First-principles data

Experiment gives PbS0.5Se0.5 (alloy, Fm-3m) a band gap of 0.33 eV (300 K). At the HSE06 level, Pb₂SSe (space group P4/nmm) shows a calculated band gap of 0.84 eV.
At the PBE0 level, ZrPtSe₄ (space group P2/m) (uniaxially strained by -1.5% along [100]) shows a calculated smallest direct gap of 1.454 eV.